{"compound": "half-Heusler TaFeSb", "system": "+3% uniaxial strain parallel to [110]", "method": "LDA+SOC", "remark": "doubtful", "harmonic average of the effective mass of holes over crystal directions [m_0]": 0.987}
{"compound": "MgZnO2", "space_group": "Pmc21", "system": "-1% uniaxial strain along [100]", "method": "PBEsol", "calculated energy band gap [eV]": 2.01, "experiment": "MgZnO2 (alloy, P63mc): band gap 4.5 eV (film)"}